CdGa4Bi4O (R3m) by PBEsol -> calculated E$_g$ 0.00 eV
sinoite (Si$_2$N$_2$O), +1.5% biaxial strain in the (001) plane by mBEEF -> elastic strain energy 6.081 meV per atom, mean in-plane stress σ$_∥$ (positive = tensile) 6.065 GPa
cubic Ca2Sn (Fm-3m) by PET-OMAD-S (machine-learned potential) -> VRH shear modulus G 14.84 GPa, E$_{VRH}$ 39.83 GPa, elastic stiffness coefficient c$_{11}$ 64.69 GPa, elastic stiffness coefficient c$_{12}$ 30.76 GPa, elastic stiffness coefficient c$_{44}$ 13.57 GPa, isotropic Poisson ratio (VRH) 0.342
Sb2S2Te (R-3m), -1.5% biaxial strain in the (0001) plane by r2SCAN+D3(BJ) -> relative change in the (0001) interplanar spacing 1.556 %
ordered AlP$_{0.8}$Sb$_{0.2}$ (No. 82), -4.5% biaxial strain in the (001) plane by r2SCAN -> relative change in the (001) interplanar spacing 4.141 %
MgBa$_2$SeO$_6$ (No. 225) by PBEsol+SOC (remark: doubtful) -> directional harmonic mean hole mass ⟨1/m$_h$*⟩⁻¹ 1.337 m₀
TiCaK$_2$S$_4$ (No. 10) by r2SCAN -> lowest zone-centre optic mode frequency (negative when imaginary) -141.4 cm^-1
TaYO$_4$ (No. 141) by r2SCAN -> largest normal-mode wavenumber at the simulation cell's Brillouin-zone center 933.4 cm^-1
Ni2SnSb (P-6m2), +2.4% biaxial strain in the (0001) plane by r2SCAN -> lattice constant a 4.033 Å, c 4.966 Å, ρ 8.497 g/cm^3, mean nearest-neighbour distance 2.549 Å, shortest Sn–neighbor distance in the first coordination shell 2.644 Å, largest Sn–ligand distance in the first coordination shell 2.644 Å
Al$_3$CoAg$_2$ (No. 123), on the lattice of Ir2CoAl3 by PBEsol -> density of states N(E) averaged over approximately E$_F$ ± 0.2 eV 0.403 states/eV per atom
LiSrRhF6 (P312) by PET-MAD-S 1.6 (machine-learned potential) (remark: without LO-TO splitting) -> maximum zone-center phonon frequency (no LO-TO splitting) 532 cm^-1
RuAl (Cmme) by r2SCAN -> cell volume per atom 13.7 A^3/atom [experiment: RuAl (Pm-3m): volume = 13.39 Å³/atom (diffraction)]